First-principles data

Formula, Space group, Method, Calculated band gap [eV], measured
ordered Ba1.5Sr0.5PbTiO6, R-3, r²SCAN, 2.07, -
Sc2NbMoC3H, R3m, r²SCAN, 0.00, -
HfBe2F8, I41/acd, r²SCAN, 7.46, -
NH4NaLi2Lu3Be2F17, R3, an optimally tuned hybrid with spin-orbit coupling, 12.23, -
ZnS, P42/mnm, HSE, 3.52, ZnS (phase not stated): band gap 3.54 eV (bulk)
BeGeN2, Pna21, HSE, 5.00, "BeGeN2 (Pmc21): band gap 4.9 eV (powder, diffuse reflectance)"
CdBa2SiF2, P63/mmc, r2SCAN+rVV10, 0.47, -
Mn3Ba2Sb2O2, I4/mmm, r²SCAN, 0.00, -